Computed values

Formula; Symmetry; Case; Theory; Remark; Result; lab value
Ta2Nb2VN5; P-6m2; -; r2SCAN; -; formation energy from the elements -1.34 eV/atom; -
AgK2F3; P-3m1, no. 164; -; PBEsol0; -; calculated bandgap 4.70 eV; -
WZ InP; -; +0.75% shear strain between [0001] and [1-100]; optB86b-vdW; -; orientationally averaged effective hole mass (harmonic average) 0.141 m0; InP (P63mc): hole mass 0.25 m_e (nanostructure, in the basal plane, magneto-photoluminescence up to 29 T)
Al4Ni2Fe; I4/mmm, no. 139; -; MACE-MPA-0 (machine-learned potential); -; V/N 13.3 Å3/atom; -
infinite-layer CuSrO2; P4/mmm, no. 123; -2.4% biaxial strain in the (100) plane; PBEsol+DMFT; -; "largest paramagnetic-state d-shell local moment at long times 0.163 Bohr magnetons; largest instantaneous d-shell magnetic moment 0.754 Bohr magnetons; m*/m_band 1.617"; -
C2Br3N; P2_1/c, no. 14; at 1.5 GPa; LDA; doubtful; orientationally averaged effective hole mass (harmonic average) 2.649 m0; -
PdLaSi2; Cmcm, no. 63; +0.75% biaxial strain in the (001) plane; HSE06; -; calculated bandgap 0.00 eV; -
PdRuTi6; Pm-3, no. 200; -; HSE06; -; V/N 15.7 Å3/atom; -
Mg2Si; Pnma; -0.8% uniaxial strain along [001]; BEEF-vdW; -; "N(E) within ~0.4 eV of E_F 0.207 states/eV per atom; strain energy 0.420 meV per atom; uniaxial stress (tension positive) -0.932 GPa"; -
RuSi2; P4/mmm, no. 123; -; HSE06; doubtful: it includes the strain energy of another functional's geometry; formation energy from the elements -0.55 eV/atom; RuSi2 (phase not stated): formation enthalpy -16 kcal/mol, or -0.231 eV/atom (298 K)
InAl2P2Sb; Imm2; -; PBEsol; -; V/N 24.6 Å3/atom; -
AgC4N3; Ima2, no. 46; +1.6% biaxial strain in the (010) plane, other dimensions held; LC-ωPBE; -; calculated bandgap 10.11 eV; -